First-principles data

When Si substituting for As (6-fold site) in a sheet of As2Se3 (12.5% Si) is calculated with PBEsol, the workfunction is 4.32 eV.
When monoclinic HfZr₂S₂Te₂Se₂ (Cm, No. 8) is calculated with TM (remark: doubtful: it includes the strain energy of another functional's geometry), the heat of formation is -1.31 eV per atom.
When a neutral vacancy on the Zr sublattice (V_Zr) (6-fold site) in monoclinic Zr₅GaSn₂ (C2/c, No. 15) (32-site supercell) is calculated with PBEsol, the DOS near E_F (about ±0.4 eV) is 1.038 states/eV per atom.
We ran PBEsol on a (110) thin film of TaPt (thickness ≈ 9 Å, indexed as {11-22} in the underlying hexagonal cell, Cu substituted for the outermost Pt) and found that its DOS near E_F (about ±0.2 eV) is 0.765 states/eV per atom.
We ran r²SCAN+D3(BJ)-ATM+SOC on the (0001) surface of D024 TiPt3 (P63/mmc) (4.5 Å film) and found that its workfunction is 5.40 eV. Experimentally, TiPt3 (Pm-3m) has a work function of 5.02 eV (single crystal, (111) face, ultraviolet photoelectron spectroscopy).
When monoclinic Mg₄Ti₂SiGeN₈ (Pm, No. 6) is calculated with PET-OMat-S+D3(BJ) (machine-learned potential), the Hill shear modulus is 70.67 GPa, the aggregate Young's modulus Y (VRH) is 183.8 GPa, the highest zone-center phonon frequency of the computed cell is 826.3 cm-1, the energy of mixing ΔE_mix (reference states: Mg₂TiSiN₄ and Mg₂TiGeN₄, both in space group Pmn21) is 1.959 meV/atom, the ν_VRH is 0.300 and the aggregate compressional wave velocity V_P is 8.311 km s⁻¹.
When trigonal BaGa₂Ge₂ (P3̄m1, No. 164) is calculated with r²SCAN+rVV10, the DOS near E_F (about ±0.2 eV) is 0.182 states/eV per atom.
When neutral O in an interstitial position (Oᵢ) in hexagonal Ni₆Zn₂Ge (P6̄2m, No. 189) (27-site supercell) is calculated with PBEsol, the DOS near E_F (about ±0.4 eV) is 0.839 states/eV per atom.
We ran PBEsol on a (101̄1) slab of trigonal Pu₂O₂S (P3̄m1, No. 164) (film thickness 8.8 Å) (remark: doubtful: the result may have an error that comes from the set-up or the analysis) and found that its highest spin magnetic moment among all atomic sites is 4.137 μ_B.
When a Co substitutional on Ni (Co_Ni) (site 3 of 4) in tetragonal Ni₉ZnGa₂ (P4/mmm, No. 123) (substitution level 1/36) is calculated with PBEsol, the DOS near E_F (about ±0.4 eV) is 1.102 states/eV per atom, the spin polarization near E_F is -31.36 %, the total spin magnetic moment of the cell is 11.89 μ_B and the highest spin magnetic moment among all atomic sites is 1.410 μ_B.
When tetragonal PdNiGe (P4/nmm, No. 129) is calculated with HSE06, the DOS near E_F (about ±0.4 eV) is 0.149 states/eV per atom.
When monoclinic Cs₂Rh₂SeS₃ (Cm, No. 8) is calculated with r2SCAN, the energy of mixing ΔE_mix (reference states: CsRhSe₂ and CsRhS₂, both in space group R3̄m) is 6.890 meV/atom.